First-principles data

CoRu7 (space group Fm-3m) by PET-OMat-S (machine-learned potential) → bulk modulus 281 GPa
LaAu₅F₈ (space group I4̄m2) by hybrid DFT (HSE06) → computed smallest direct gap 2.157 eV
β-CuCNS (space group P6₃mc), +0.5% biaxial strain in the (10-10) plane by SCAN0 → computed smallest direct gap 4.491 eV; vs experiment: CuCNS (rhombohedral beta-CuCNS, R3m): smallest direct gap 3.84 eV (film, UV-vis absorption)
hexagonal TaSi₂ by DFT (r2SCAN) → phonon-limited resistivity at 300 K 30 μΩ cm; vs experiment: resistivity 46.1 μΩ cm (bulk cast sputtering target)
SrBeSbH (space group P3m1), -1.5% uniaxial strain along [0001] by hybrid DFT (HSE06) → mean transverse strain 0.238 %
Sc2GeTe (space group R-3m) by DFT (r2SCAN) → density of states within about 0.2 eV of the Fermi level 0.139 states/eV per atom, Drude plasma energy (mean over directions) 2.158 eV, Drude plasma energy (in the basal plane) 2.195 eV, Drude plasma energy (along c) 2.082 eV, resistivity times mean free path, ρλ (mean over directions) 60.74 10⁻¹⁶ Ω m², resistivity times mean free path, ρλ (in the basal plane) 58.89 10⁻¹⁶ Ω m²
VAg₃ (space group Pm3̄m), on the lattice of VPd3 by hybrid DFT (HSE06) → density of states within about 0.2 eV of the Fermi level 0.294 states/eV per atom, spin polarisation near the Fermi level -17.16 %, largest spin moment on one atom 2.940 μB
ZrMo₂N (space group P4/nmm) by vdW-DF2 → computed band gap 0.0 eV
Rb₂TaSI₅ (space group I4mm), on the lattice of Rb2TaSBr5 by hybrid DFT (HSE06) → computed smallest direct gap 1.401 eV
ordered Al₀.₆Ga₀.₄P₀.₂As₀.₈ (space group Imm2) by hybrid DFT (HSE06) → lattice constant a 3.988 Å, lattice constant b 3.989 Å, lattice constant c 28.19 Å, density 4.081 g/cm³, mean distance to the nearest neighbour 2.436 Å, shortest distance from P to its first shell of neighbours 2.394 Å
Ba3SiO5 (space group P-43m) by hybrid DFT (HSE06) → formation energy -3.0 eV per atom
ScHfZr₂ (space group Cmmm) by OFR2 → density of states within about 0.2 eV of the Fermi level 1.424 states/eV per atom, mean Fermi velocity 3.387 10⁵ m/s
CoCr₂SnO₆ (space group R3) by DFT-PBEsol → largest spin moment on one atom 2.508 μB
V₃Si (space group P4/mmm) by DFT-PBEsol → density of states within about 0.2 eV of the Fermi level 0.955 states/eV per atom, mean Fermi velocity 2.372 10⁵ m/s, Drude plasma energy (mean over directions) 3.659 eV, Drude plasma energy (in the basal plane) 3.554 eV, Drude plasma energy (along c) 3.861 eV, resistivity times mean free path, ρλ (mean over directions) 9.970 10⁻¹⁶ Ω m²; vs experiment: V3Si (Pm-3n): plasma energy 3.4 eV (Drude fit to optical constants)
tetragonal HfO₂ by PET-OMAD-S (machine-learned potential) → volume 11 Å³ per atom; vs experiment: HfO2 (P21/c): volume 11.53 Å³/atom (diffraction)
ScAlN2 (space group R3m) by PBE0 → computed band gap 4.9 eV